DFT results

Sm4MnCd (F-43m) | DFT-PBE | lattice constant a 13.88 Å
thortveitite-type Mn2P2O7, biaxially strained by +0.5% in the (100) plane | DFT (LDA) | lattice constant a 6.535 Å | lattice constant b 8.486 Å | lattice constant c 4.536 Å | density 3.845 g/cm³ | mean distance to the nearest neighbour 1.638 Å | shortest distance from Mn to its first shell of neighbours 2.087 Å [observed: Mn2P2O7 (C2/m): a = 6.62, b = 8.578, c = 4.538 Å (powder, 296 K, X-ray diffraction, on the paper's own axes); unstrained Mn2P2O7 (C2/m): density = 3.707 g/cm³]